Simulation summary

1. In2Al6AsPSb6 in Cm: HSE calculated electronic band gap 0.80 eV
2. C18H8S4 in P21/c: HSE06+D3 a 5.903 Å, b-axis length 7.931 Å, cell parameter along the c axis 31.03 Å, mass density 1.613 g/cm^3, average nearest-neighbor distance ⟨dNN⟩ 1.268 Å, ∠(a, c) of the conventional cell 91.96 deg [lab value: a = 5.913, b = 7.854, c = 31.094 Å (single crystal, 296 K, single-crystal X-ray diffraction, on the paper's own axes)]